Computed values

| Compound | Space group | System | Functional | Remark | Result | observed |
|---|---|---|---|---|---|---|
| Bi4 S3 Se3 | - | 2D form | DFT (PBEsol) | - | calculated smallest direct gap 0.990 eV | - |
| Pb2SnHfO6 | P4mm | - | PBE0@PBE | - | calculated smallest direct gap 4.563 eV | - |
| L10 CoPt | - | treated as non-magnetic | DFT (PBE) | - | density of states within about 0.4 eV of the Fermi level 2.073 states/eV per atom | - |
| 3R-LaCuO2 | - | +1.5% equibiaxial strain in (0001), other strain components zero | HSE06+D3(BJ) | doubtful: the step to a band edge, which was taken from another method's bands, may not hold here | calculated smallest direct gap 4.111 eV | - |
| Sb4 Si2 Sr3 | C2/c, #15 | - | SevenNet-l3i5 (machine-learned potential) | - | shear modulus (Hill average) 13.99 GPa; Young's modulus (Hill average) 36.37 GPa; Poisson's ratio (Hill average) 0.300; longitudinal speed of sound in a polycrystal 3.283 km/s; transverse speed of sound in a polycrystal 1.754 km/s; elastic Debye temperature 182.4 K | - |
| As1 P1 Ta2 | Imm2, #44 | - | DFT (PBE) | - | density of states within about 0.4 eV of the Fermi level 0.185 states/eV per atom; energy relative to the P-6m2 order with 25% unlike pairs 20.59 meV/atom | - |
| C3 Ge2 Si1 | P3m1, #156 | - | DFT-LDA | - | density of states within about 0.2 eV of the Fermi level 0.199 states/eV per atom | - |
| Bi1 Br1 Sn1 | P3m1, #156 | - | TPSS | doubtful: it includes the strain energy of another functional's geometry | formation energy -0.23 eV/atom | - |
| Ba1 Li1 P1 | P-62m, #189 | - | DFT (PBE) | - | hole mass (harmonic mean over directions) 0.309 m_e | - |
| tetragonal calcium dioxide | I4/mmm, #139 | - | PBE+D3(BJ) | - | lowest optical phonon at the zone centre (negative if imaginary) -79.15 cm⁻¹ | - |
| Ag6 Au1 In1 S4 | R-3, #148 | - | DFT (PBEsol) | - | volume 19.5 Å³/atom | - |
| Ge7Si | P3m1 | - | PET-MAD-S 1.6 (machine-learned potential) | - | volume 22.6 Å³/atom | - |
| IrAgCuAl9 | P4mm | +2.25% biaxial strain in the (001) plane | rSCAN | - | density of states within about 0.4 eV of the Fermi level 0.329 states/eV per atom | - |
| Ag1 As2 Mn1 Sr1 | I-4m2, #119 | - | optB88-vdW | - | magnetic moment 0.80 μB/atom | - |
| Ge3 Si3 Sn2 | Pm, #6 | +2.4% (001) biaxial strain | GFN1-xTB (tight binding) | - | energy relative to the unstrained cell 9.694 meV/atom; mean in-plane stress, positive in tension 2.483 GPa | - |
| Fe2Pt3Ni3 | Pmm2 | +2.4% biaxial strain in the (001) plane | DFT (PBE) | - | density of states within about 0.2 eV of the Fermi level 0.820 states/eV per atom; spin polarisation near the Fermi level -55.62 %; largest spin moment on one atom 3.068 μB; energy relative to the unstrained cell 14.62 meV/atom; mean in-plane stress, positive in tension 7.642 GPa | - |
| δ′-niobium mononitride | P63/mmc, #194 | +2.4% uniaxial deformation along [0001], cell otherwise fixed | PET-MAD-S 1.6 (machine-learned potential) | without LO-TO splitting | highest zone-center phonon 603 cm-1 | - |
| MgTe | Fm-3m | - | DFT (PBEsol) | - | calculated smallest direct gap 2.248 eV | MgTe (F-43m): band gap = 3.5 eV (quoted in the Experimental column of Table 1) |
| Cs1 Li3 S2 | P-3m1, #164 | +2% equibiaxial strain in (0001), other strain components zero | DFT (PBE) | - | hole mass (harmonic mean over directions) 3.043 m_e | - |
| F11 Mn1 Na1 Sn2 | C2/m, #12 | - | r2SCAN meta-GGA | - | largest spin moment on one atom 4.630 μB | - |
| Cu1 N2 Rb1 Ti1 | P-4m2, #115 | - | DFT (PBEsol) | without LO-TO splitting | highest zone-center phonon 537 cm-1 | - |
| Sn9Si7 | Cm | - | DFT (PBEsol) | - | shortest distance from Si to its first shell of neighbours 2.412 Å; longest distance from Si to its first shell of neighbours 2.640 Å | - |
| Al1 As2 B1 | P3m1, #156 | - | GW (G₀W₀@PBEsol) | - | calculated band gap 0.76 eV | - |
| Ti3W3C5 | Cm | - | DFT (PBEsol) | - | density of states within about 0.4 eV of the Fermi level 0.358 states/eV per atom | - |
| Al7 Ga1 N8 | P3m1, #156 | - | PET-OMat-S (machine-learned potential) | - | volume 10.8 Å³/atom | - |
| Hf1 O8 Ti2 Zr1 | C222, #21 | +1.5% (001) biaxial strain | DFT (PBE) | doubtful | electron effective mass 0.84 m_e | - |
| Hf2 Nb1 O8 Zr1 | Pmm2, #25 | - | DFT (PBEsol) | doubtful | density of states within about 0.4 eV of the Fermi level 0.255 states/eV per atom | - |
| Ti2GaAl | Pmmm | - | DFT (PBE) | - | lattice constant a 2.825 Å; lattice constant b 4.030 Å; lattice constant c 5.627 Å; density 4.989 g/cm³; mean distance to the nearest neighbour 2.810 Å; shortest distance from Ga to its first shell of neighbours 2.813 Å | - |
| Al4 S1 Se3 | P3m1, #156 | - | rev-vdW-DF2 | - | volume 24.4 Å³/atom | - |
| CSi5 | P-6m2 | +1% biaxial strain in the (0001) plane, other dimensions held | DFT (PBEsol) | - | density of states within about 0.4 eV of the Fermi level 0.148 states/eV per atom; energy relative to the unstrained cell 2.254 meV/atom; mean in-plane stress, positive in tension 2.191 GPa | - |
| BaMnSb2 | I4/mmm | -1.5% uniaxial strain along [001] | MACE-MPA-0 (machine-learned potential) | - | energy relative to the unstrained cell 0.994 meV/atom; uniaxial stress, positive in tension -0.669 GPa | - |
| Sr2HfZrO6 | Amm2 | at 12 GPa | PET-OMat-S (machine-learned potential) | - | volume 13.4 Å³/atom | - |